We ran r²SCAN on Nd2W2O7(TeO3)2 [P-1] (remark: 4f levels left out) and found that its hydrostatic pressure coefficient of the energy gap is -15.7 meV/GPa, its computed band gap volume deformation potential is 1.09 eV, its computed dE_g^dir/d ln V is 2.12 eV and its incompressibility K is 69.3 GPa. Measurements on RbCaF3 (Pm-3m) find a bulk modulus of 50 GPa (295 K, high-pressure neutron powder diffraction). When cubic RbCaF3 is calculated with r²SCAN, the hydrostatic pressure coefficient of the energy gap is 102 meV/GPa, the computed band gap volume deformation potential is -5.59 eV, the computed dE_g^dir/d ln V is -5.05 eV and the incompressibility K is 55.1 GPa. We ran r²SCAN on Lu2Ti4O11 [C2/c] and found that its hydrostatic pressure coefficient of the energy gap is 10.6 meV/GPa, its computed band gap volume deformation potential is -1.77 eV, its computed dE_g^dir/d ln V is -1.63 eV and its incompressibility K is 167 GPa. We ran r²SCAN+rVV10 on C10H14Cl2CoN2O2 [P-1] and found that its hydrostatic pressure coefficient of the energy gap is -12.7 meV/GPa, its computed band gap volume deformation potential is 0.25 eV, its computed dE_g^dir/d ln V is 0.34 eV, its log-log slope of magnetic moment versus volume is -0.04 and its incompressibility K is 20.0 GPa.